Calculated properties

Within PET-OMat-S (machine-learned potential), Y₂InGa₉N₁₂ in P1 is found to have an atomic volume of 13.1 Å3/atom.
AlGaNP in P3m1 was studied in DFT (PBEsol), where its atomic volume equals 15.4 Å3/atom.
Within DFT-LDA, AlIn₃As₂Sb₂ in Fmm2 is found to have an atomic volume of 29.2 Å3/atom.
Within r2SCAN meta-GGA, chalcopyrite lithium gallium selenide is found to have an atomic volume of 23.3 Å3/atom. Experiment gives LiGaSe2 (Pna21) a volume of 22.98 Å³/atom (diffraction).
Within PBE+D3(BJ), WCTe in Cmc2₁ is found to have an atomic volume of 16.5 Å3/atom.
Within PET-MAD-S 1.6 (machine-learned potential), cubic CsPbF3 in Pm-3m is found to have an atomic volume of 22.5 Å3/atom. In the lab, CsPbF3 (Pm-3m) shows a volume of 22.12 Å³/atom (diffraction).
Within PET-OMat-S (machine-learned potential), AuCrS₂ in R-3m is found to have an atomic volume of 19.4 Å3/atom. Experimentally, AuCrS2 (R3m) has a volume of 18.78 Å³/atom (diffraction).
CaHgSb in P-62m was studied in DFT (PBEsol), where its atomic volume equals 27.0 Å3/atom.
Within DFT (PBEsol), PtNi2CuAl6 in P3m1 is found to have an atomic volume of 14.4 Å3/atom.
Within DFT (PBE), Fe₄Co in R-3m is found to have an atomic volume of 11.6 Å3/atom.
WTiO4 in Cmmm was studied in optB88-vdW, where its atomic volume equals 11.0 Å3/atom.
Within WC, SrSn3 in Pm-3m is found to have an atomic volume of 28.2 Å3/atom.
Sr₂HgSn in I4/mmm was studied in DFT (PBE), where its atomic volume equals 33.2 Å3/atom.
wurtzite AlP in P63mc was studied in DFT (PBEsol), where its atomic volume equals 20.5 Å3/atom.
Within DFT (PBE), MgSb₂O₆ (magnesium antimonate) in C2/m is found to have an atomic volume of 13.3 Å3/atom. In the lab, MgSb2O6 (P42/mnm) shows a volume of 10.97 Å³/atom (diffraction).
Within DFT-LDA, LaY₅Nb₂O₁₄ in C2/m is found to have an atomic volume of 12.6 Å3/atom.